C2H7FeO8P (P21/c): calculated and measured properties

### Volume
| source | value | notes |
|---|---|---|
| r2SCAN+U+rVV10 | 8.4 Å³/atom | calculated |
| measured | 8.67 Å³/atom | 130 K, diffraction |